{"compound": "Sn3Pb2Si3", "space_group": "P3m1", "method": "hybrid DFT (HSE06)", "remark": "doubtful: it includes the strain energy of another functional's geometry", "E_f [eV/atom]": 0.29}
{"compound": "In2N5Sc2Y", "space_group": "C2/c", "method": "DFT-PBEsol", "E_f [eV/atom]": -1.12}
{"compound": "Al3Rh2Ru", "space_group": "P-3m1", "method": "DFT (r2SCAN)", "E_f [eV/atom]": -1.08}
{"compound": "CoNb", "space_group": "Pnma", "method": "MS-PBEl", "remark": "doubtful: it includes the strain energy of another functional's geometry", "E_f [eV/atom]": -0.06}
{"compound": "Ag3NbSe2Te2", "space_group": "Fmm2", "method": "r2SCAN+rVV10+SOC", "E_f [eV/atom]": -0.20}
{"compound": "GeSe2", "space_group": "P6_3/mmc", "method": "rev-vdW-DF2", "E_f [eV/atom]": 0.03, "experimental value": "GeSe2 (P21/c): formation enthalpy = -102 kJ/mol (by combustion calorimetry in fluorine)"}
{"compound": "Pb3Zn3S2Se4", "space_group": "P3m1", "method": "DFT-PBEsol", "E_f [eV/atom]": -0.47}
{"compound": "AlLuSe4Zn", "space_group": "I-4", "method": "DFT (r2SCAN)", "E_f [eV/atom]": -1.22}
{"compound": "ordered Ta1.5Nb0.5Ru", "space_group": "C2/m", "method": "OFR2", "remark": "doubtful: it includes the strain energy of another functional's geometry", "E_f [eV/atom]": -0.26}
{"compound": "SnTe3", "space_group": "P4/nmm", "system": "started as P4/nmm", "method": "r2SCAN+rVV10", "E_f [eV/atom]": -0.09}
{"compound": "AgAuLa2Si2", "space_group": "P-6m2", "method": "DFT-PBEsol", "E_f [eV/atom]": -0.73}
{"compound": "La2Co2Pb", "space_group": "R-3m", "method": "rev-vdW-DF2", "remark": "doubtful: it includes the strain energy of another functional's geometry", "E_f [eV/atom]": 0.07}
{"compound": "1T-Se2Sn", "method": "DFT (r2SCAN)", "remark": "doubtful: it includes the strain energy of another functional's geometry", "E_f [eV/atom]": -0.42, "experimental value": "formation enthalpy = -125 kJ/mol, or -0.432 eV/atom (298 K)"}
{"compound": "RuFeP4", "space_group": "P2/m", "method": "MACE-MPA-0 (machine-learned potential)", "E_f [eV/atom]": -0.57}
{"compound": "PtS8Sn2Zr", "space_group": "C2/m", "method": "DFT-PBEsol", "E_f [eV/atom]": -0.68}
{"compound": "Ag2Al2NiRhTi2", "space_group": "F222", "method": "DFT-PBEsol", "E_f [eV/atom]": -0.32}